Computed values

We ran PET-OMat-S (machine-learned potential) on orthorhombic Nb3Ru2Al7 intermetallic (Fmmm, no. 69) and found that its isotropic shear modulus μ (Hill approximation) is 38.36 GPa, its modulus of elasticity (Hill average) is 106.3 GPa, its VRH Poisson's ratio is 0.385, its speed of sound (longitudinal, polycrystalline) is 5.914 km/s, its isotropic aggregate VS is 2.558 km/s and its Debye temperature from elastic constants is 342.8 K.

When monoclinic ZrGeSi2O8 (C2, no. 5) is calculated with rigid-ion Morse (force field), the isotropic shear modulus μ (Hill approximation) is 12.39 GPa, the modulus of elasticity (Hill average) is 16.64 GPa, the VRH Poisson's ratio is -0.329, the speed of sound (longitudinal, polycrystalline) is 2.577 km/s, the isotropic aggregate VS is 2.035 km/s and the Debye temperature from elastic constants is 255.3 K.

When hexagonal InSn2N (indium tin nitride) (P6_3/mmc, no. 194) is calculated with PET-OMAD-S (machine-learned potential), the isotropic shear modulus μ (Hill approximation) is 17.03 GPa, the modulus of elasticity (Hill average) is 46.53 GPa, the C11 is 98.30 GPa, the C12 is 53.11 GPa, the C13 is 36.29 GPa and the C33 is 79.84 GPa.

We ran rigid-ion Morse (force field) on orthorhombic BaCaSn2O6 (barium calcium tin oxide) (Amm2, no. 38) and found that its isotropic shear modulus μ (Hill approximation) is 86.61 GPa, its modulus of elasticity (Hill average) is 215.6 GPa, its VRH Poisson's ratio is 0.244, its speed of sound (longitudinal, polycrystalline) is 6.375 km/s, its isotropic aggregate VS is 3.708 km/s and its Debye temperature from elastic constants is 514.8 K.

When monoclinic Ti2ZrMoS8 (titanium zirconium molybdenum sulfide) (C2/m, no. 12) is calculated with MACE-MPA-0 (machine-learned potential), the isotropic shear modulus μ (Hill approximation) is 23.89 GPa and the modulus of elasticity (Hill average) is 61.20 GPa.

When Sc5In2N7 (C2/m) is calculated with SevenNet-l3i5 (machine-learned potential), the isotropic shear modulus μ (Hill approximation) is 109.8 GPa and the modulus of elasticity (Hill average) is 275.6 GPa.

We ran r2SCAN on MgAgAs-type ScAuSn and found that its isotropic shear modulus μ (Hill approximation) is 51.10 GPa, its modulus of elasticity (Hill average) is 131.2 GPa, its C11 is 152.1 GPa, its C12 is 75.51 GPa and its C44 is 62.02 GPa.

We ran SevenNet-l3i5 (machine-learned potential) on MgCu2-type SrAl2 (Fd-3m, no. 227) and found that its isotropic shear modulus μ (Hill approximation) is 21.73 GPa, its modulus of elasticity (Hill average) is 56.74 GPa, its C11 is 80.99 GPa, its C12 is 32.43 GPa, its C44 is 20.18 GPa and its VRH Poisson's ratio is 0.305.

When trigonal In5BN6 (P31m, no. 157) is calculated with PET-OMat-S (machine-learned potential), the isotropic shear modulus μ (Hill approximation) is 62.94 GPa, the modulus of elasticity (Hill average) is 163.9 GPa, the C11 is 220.2 GPa, the C12 is 106.9 GPa, the C13 is 84.61 GPa and the C33 is 252.2 GPa.

When monoclinic Au4Pb2P3Sb (Cm, no. 8) is calculated with PET-MAD-S 1.6 (machine-learned potential), the isotropic shear modulus μ (Hill approximation) is 19.27 GPa and the modulus of elasticity (Hill average) is 52.65 GPa.

When monoclinic In6As5Sb (Pm, no. 6) is calculated with PBE, the isotropic shear modulus μ (Hill approximation) is 23.59 GPa, the modulus of elasticity (Hill average) is 60.44 GPa, the VRH Poisson's ratio is 0.281, the calculated Vickers hardness (empirical relation) is 3.563 GPa, the speed of sound (longitudinal, polycrystalline) is 3.807 km/s and the isotropic aggregate VS is 2.102 km/s.

When monoclinic Ti2HfO5 (titanium hafnium oxide) (Cm, no. 8) is calculated with MACE-MPA-0 (machine-learned potential), the isotropic shear modulus μ (Hill approximation) is 40.15 GPa and the modulus of elasticity (Hill average) is 106.9 GPa.

We ran PET-MAD-S 1.6 (machine-learned potential) on rhombohedral HfZr2Ti2N5 (hafnium zirconium titanium nitride) (R-3m, no. 166) and found that its isotropic shear modulus μ (Hill approximation) is 142.8 GPa, its modulus of elasticity (Hill average) is 353.0 GPa, its C11 is 395.4 GPa, its C12 is 114.5 GPa, its C13 is 152.6 GPa and its C33 is 378.6 GPa.

When cubic MgZnAl4O8 (magnesium zinc aluminum oxide) (F-43m, no. 216) is calculated with PBE, the isotropic shear modulus μ (Hill approximation) is 99.67 GPa, the modulus of elasticity (Hill average) is 253.6 GPa, the C11 is 266.2 GPa, the C12 is 145.1 GPa and the C44 is 139.2 GPa.

When Sn2GeSi (P-4m2) is calculated with PET-MAD-S 1.6 (machine-learned potential), the isotropic shear modulus μ (Hill approximation) is 24.28 GPa, the modulus of elasticity (Hill average) is 63.35 GPa, the C11 is 90.75 GPa, the C12 is 28.48 GPa, the C13 is 43.29 GPa and the C33 is 75.24 GPa.

Measurements on unstrained CdS (P63mc) find a Young's modulus of 45 GPa, a C11 of 90.7 GPa, a C12 of 54 GPa and a C13 of 51 GPa. Measurements on unstrained CdS (hexagonal, P63mc) find a shear modulus of 15 GPa (polycrystal, 293 K) and a C33 of 93.6 GPa (single crystal, constant electric field). When hexagonal cadmium(II) sulfide (P6_3mc, no. 186) (lattice parameters set to CdSe values) is calculated with PET-OMat-S (machine-learned potential), the isotropic shear modulus μ (Hill approximation) is 17.97 GPa, the modulus of elasticity (Hill average) is 44.03 GPa, the C11 is 52.05 GPa, the C12 is 16.80 GPa, the C13 is 11.52 GPa and the C33 is 56.32 GPa.